First-principles data

TaC (P-62m) was studied in AM05, where its volume per atom equals 12 A^3/atom. As measured, TaC (Fm-3m) has a volume of 11.04 Å³/atom (diffraction).
Within PET-OMat-S (machine-learned potential), TiMo2Al2 (P4/mbm) ((110) biaxial strain, ε = -2.4%) is found to have a volume per atom of 15 A^3/atom.
K2Sc2O2TeS (Pmm2) was studied in r2SCAN, where its volume per atom equals 26 A^3/atom.
Sn2PbCdS4 (Cmmm) was studied in PBEsol, where its volume per atom equals 23 A^3/atom.
Within PBEsol, sulvanite Cu3NbS4 (P-43m) is found to have a volume per atom of 20 A^3/atom. Measurements on it find a volume of 20.80 Å³/atom (294 K, diffraction).
BaGeBi2 (Cmcm) was studied in PET-MAD-S 1.6 (machine-learned potential) (remark: doubtful: it relaxed to a cell whose proportions differ from the given one's by over 8%), where its volume per atom equals 32 A^3/atom.
Within r2SCAN, NaCdBr3 (R-3) is found to have a volume per atom of 29 A^3/atom.
Within LAK, KScNb2O6 (I-42m) is found to have a volume per atom of 12 A^3/atom.
Within PBEsol, Zr5Si4 (R-3m) (+2.25% biaxial strain in the (0001) plane) is found to have a volume per atom of 20 A^3/atom.
Within MACE-MPA-0 (machine-learned potential), HfNi6Al (Amm2) is found to have a volume per atom of 12 A^3/atom.
Al4PAsSb2 (Cm) (-3% uniaxial deformation along [001]) was studied in HSE06, where its volume per atom equals 25 A^3/atom.
C15 ZrCr2 (Fd-3m) was studied in LDA, where its volume per atom equals 14 A^3/atom. As measured, it has a volume of 15.65 Å³/atom (diffraction).
Within HSE06+D3, HfTiSnS6 (R3) is found to have a volume per atom of 22 A^3/atom.
ScV2 (P6/mmm) was studied in HSE06, where its volume per atom equals 16 A^3/atom.
Y2Pt2In (P4/mbm) ((001) biaxial strain, ε = +3%) was studied in SevenNet-l3i5 (machine-learned potential), where its volume per atom equals 23 A^3/atom.
antifluorite Mg2C ((001) biaxial strain, ε = -0.75%) was studied in HSE06, where its volume per atom equals 13 A^3/atom.
Au2Al2C3 (R3m) was studied in r2SCAN, where its volume per atom equals 13 A^3/atom.
Within PBEsol, Pb4Cu4TeSSe4 (P-1) ((100) biaxial strain, ε = -1.2%) is found to have a volume per atom of 22 A^3/atom.
Within PBEsol, SnGe2SeTe2 (Cm) is found to have a volume per atom of 26 A^3/atom.
Mg2ZnAl (P21/m) (P21/m-type order, 0% pairs of dissimilar atoms) was studied in PBEsol, where its volume per atom equals 19 A^3/atom.
FrCs2Ag3Sb2 (R-3m) was studied in PBEsol, where its volume per atom equals 36 A^3/atom.
Within SevenNet-l3i5 (machine-learned potential), Hf6ZrTiAs2 (P4/mmm) is found to have a volume per atom of 24 A^3/atom.
LiZr3C2 (P63/mmc) was studied in SOGGA, where its volume per atom equals 17 A^3/atom.
Within SG4, Ni4Sn3Bi (Cm) is found to have a volume per atom of 17 A^3/atom.